First-principles data

With HSE06+D3, we obtain for SO2Cl2 [Fdd2] a calculated smallest valence-to-conduction band separation at the same k-point of 5.76 eV, a ρ of 2.08 g/cm^3 and an E_compound − E_competing phases of -82 meV/atom.
With r2SCAN+rVV10, we obtain for Sc₂SbTe [P6₃/mmc] a shear modulus μ of 43 GPa and a Young modulus of 107 GPa.
In experiments on HoCo3B2 (P6/mmm), the volume is 10.99 Å³/atom (diffraction). With DFT (r2SCAN), we obtain for HoCo3B2 [P6/mmm] an average volume per atom of 11 Å3/atom.
With r2SCAN+rVV10, we obtain for platinum telluride (PtTe₅) [P2₁/m] an enthalpy of formation of -0.1 eV atom⁻¹.
Calculations on CoFe3S4 [P-42m] with DFT (r2SCAN) yield a ρ of 3.85 g/cm^3, an E_compound − E_competing phases of 37 meV/atom and a cohesive energy per atom of 4.32 eV atom⁻¹.
Calculations on magnesium beryllium telluride (MgBe₃Te₄) [Pmn2₁] (carriers: holes) with a model fitted to full electron-phonon transport (PBEsol, on bands fitted to HSE06's, with spin-orbit coupling) yield a highest direction-averaged hole power factor (PF), modeled by a fit to full matrix elements of 9.5 μW/(cm K²).
Calculations on LiAlGe [F-43m] with hybrid DFT (HSE06) yield a calculated smallest valence-to-conduction band separation at the same k-point of 2.15 eV.
With DFT (r2SCAN), we obtain for TaBO₄ [I4₁/a] (temperature: 300) a lattice thermal conductivity along the most conductive direction at 300 K (BTE, r2SCAN) of 24.65 W/m-K, a directionally averaged lattice thermal conductivity κ_l at 300 K for a monoisotopic composition (Peierls–Boltzmann equation, r2SCAN) of 20.71 W/m-K, a proportion of heat-carrying phonon scattering due to four-phonon interactions in an r2SCAN BTE calculation at 300 K of 2.1 %, a Λ_50 at 300 K (phonon BTE, r2SCAN) of 71.4 nm, an aa component of the lattice thermal conductivity tensor at 300 K (BTE with r2SCAN force constants) of 24.65 W/m-K and a κ_lat,b (300 K, BTE, r2SCAN) of 24.65 W/m-K.